| Compound | Symmetry | System | experiment | Functional | Remark | Result |
|---|---|---|---|---|---|---|
| CsCl-type PdIn | - | - | - | vdW-DF2 | - | atomic volume 20.3 A^3/atom |
| MgGa2S4 (magnesium thiogallate) | C2/c, #15 | on the r2SCAN structure | - | r²SCAN with independent particles and HSE06's gap, at 589 nm | - | optical index n 2.38; optical anisotropy Δn 0.0650 |
| C14 ScOs2 | - | - | - | revPBE+D3 | - | formation enthalpy -0.36 eV per atom |
| paratellurite (tellurium dioxide) | - | - | formation enthalpy = -77.3 kcal/mol (298 K) | revPBE+D3 | - | formation enthalpy -0.96 eV per atom |
| Hg3Se2Br2 | C2/m, #12 | - | a = 17.529, b = 9.408, c = 9.775 Å (on the paper's own axes) | optB88-vdW | - | length of lattice vector a 17.748 Å; lattice parameter b 9.407 Å; c-axis length 10.026 Å; β angle 90.58 deg |
| LiGaO2 (lithium gallate) | Pna2_1, #33 | - | refractive index = 1.7626 (single crystal, at 580 nm, middle principal value) | revPBE+D3 | of the electrons alone, at long wavelengths | optical index n 1.82; optical anisotropy Δn 0.0370 |
| PrRu4P12 | Im-3, #204 | - | - | PBE+D3 | 4f moments left out | net magnetic moment μ 0.00 μB per atom |
| cubic perovskite thallium manganese chloride | - | - | TlMnCl3 (phase not stated): ordered moment = 4.7 μB (for Mn, 4.2 K, neutron diffraction) | r²SCAN+U+rVV10 | - | spin moment at the Mn site 4.42 μ_B |
| rock-salt EuTe | Fm-3m | - | C44 = 16.3 GPa (single crystal, 77.6 K, ultrasonic velocities) | revPBE | - | elastic stiffness c33 77.0 GPa; elastic stiffness c44 15.2 GPa; elastic stiffness c66 15.2 GPa |
| YNiAl2 | Cmcm, #63 | - | - | vdW-DF2 | - | formation enthalpy -0.67 eV per atom |
| antifluorite magnesium plumbide | - | - | Debye temperature = 275 K (from elastic constants, from measured elastic constants) | r²SCAN+D4 | - | speed of sound for longitudinal waves 4.04 km/s; shear sound velocity 2.50 km/s; Debye temp. 275 K |
| NdVO4 (neodymium vanadate) | I4_1/amd, #141 | on the r2SCAN structure | optical gap = 3.72 eV (zircon, single crystal, 298 K, direct, optical absorption) | PBEsol-1/2 | 4f levels left out | calculated min. direct gap 4.29 eV |
| orthoferrite TmFeO3 | - | - | - | PBEsol | of the electrons alone, at long wavelengths | optical index n 4.07; optical anisotropy Δn 0.390 |
| barite-type potassium perchlorate | - | on the r2SCAN+D4 structure | - | r2SCAN | - | clamped-ion dielectric permittivity ε(∞) 2.22 |
| cubic Laves phase YIr2 | - | - | formation enthalpy = -178.2 kJ/mol (powder, direct synthesis calorimetry at 1473 K) | HSE06, corrected for spin-orbit coupling | - | formation enthalpy -0.88 eV per atom |
| WAl4 | Cm, #8 | - | - | revTPSS | - | length of lattice vector a 5.238 Å; lattice parameter b 17.655 Å; c-axis length 5.194 Å; β angle 99.88 deg |
| alpha-beryllium hydride | Ibam, #72 | - | - | r²SCAN+D3 | - | orientation-averaged shear modulus G 28.2 GPa; Young's modulus (isotropic average) 64.2 GPa; isotropic Poisson's ratio 0.138; elastic stiffness c11 57.1 GPa; elastic stiffness c12 3.2 GPa; elastic stiffness c13 3.6 GPa |
| rocksalt lanthanum monotelluride | - | - | formation enthalpy = -279.2 kJ/mol (298 K, Knudsen effusion mass spectrometry) | HSE06+D3 | - | formation enthalpy -1.86 eV per atom |
| Os2Si3 (osmium sesquisilicide) | Pbcn, #60 | - | formation enthalpy = -49.5 kcal/mol (298 K) | HSE06, corrected for spin-orbit coupling | - | formation enthalpy -0.54 eV per atom |
| Ag2In2GeSe6 | Cc, #9 | - | volume = 25.76 Å³/atom (diffraction) | PBE+D3 | - | atomic volume 25.7 A^3/atom |
| rock-salt YbS | Fm-3m | - | a = 5.677 Å (diffraction) | revPBE+D3 | - | length of lattice vector a 5.466 Å |
| GdSi (gadolinium monosilicide) | Pnma, #62 | - | saturation moment per atom = 3.65 μB (single crystal, in a saturating field, 4.2 K, pulsed-field magnetization up to 40 T) | r2SCAN | - | net magnetic moment μ 3.80 μB per atom |
| L12 PdCu3 | - | - | a = 3.7 Å (L1_2 (AuCu3 type), composition approximate) | vdW-DF2 | - | length of lattice vector a 3.850 Å |
| EuPd2Si2 | I4/mmm | - | highest zone-centre phonon = 339 cm⁻¹ (tetragonal ThCr2Si2-type, single crystal, 300 K, Raman scattering) | r²SCAN+rVV10 | without LO-TO splitting | highest phonon wavenumber at q = 0 (without LO–TO splitting) 367 1/cm |
| GdVO4 (gadolinium vanadate) | I4_1/amd, #141 | - | - | r²SCANh | - | formation enthalpy -3.26 eV per atom |
| La4Cu6MnS10 | P-1, #2 | - | - | vdW-DF3-opt2 | - | formation enthalpy -1.28 eV per atom |
| cubic spinel cadmium chromite | - | - | - | HSE06 | - | spin moment at the Cr site 2.49 μ_B |
| tetragonal palladium sulfide | - | - | a = 6.443, c = 6.623 Å (tetragonal) | r²SCAN+D3 | - | length of lattice vector a 6.438 Å; c-axis length 6.604 Å |
| Ca4PrO(BO3)3 (praseodymium calcium oxyborate) | Cm, #8 | - | a = 8.135, b = 16.067, c = 3.602 Å (295 K, powder XRD, on the paper's own axes) | PBE | - | length of lattice vector a 8.204 Å; lattice parameter b 16.160 Å; c-axis length 3.643 Å; β angle 101.40 deg |
| L12 CrPt3 | Pm-3m | - | - | HSE06 | - | formation enthalpy -0.34 eV per atom |
| L12 Cu3Au | Pm-3m, #221 | - | volume = 13.08 Å³/atom (diffraction) | LAK | - | atomic volume 13.9 A^3/atom |
| D88 pentatitanium trisilicide | - | - | - | r²SCAN-L | - | spin moment at the Ti site 0.00 μ_B |